Computed values

* Ca4LiB3N6 (space group Im-3m): BEEF-vdW volume 13 Å³/atom [experiment: volume 12.86 Å³/atom (diffraction)]
* AuNi5 (space group P4/mmm): OFR2 volume 12 Å³/atom
* VNbTaSi6 (space group P2): PET-MAD-S 1.6 (machine-learned potential) volume 14 Å³/atom
* InRb2CsBr4 (space group P2/m), uniaxial [010] strain of +2.4%: r2SCAN meta-GGA volume 42 Å³/atom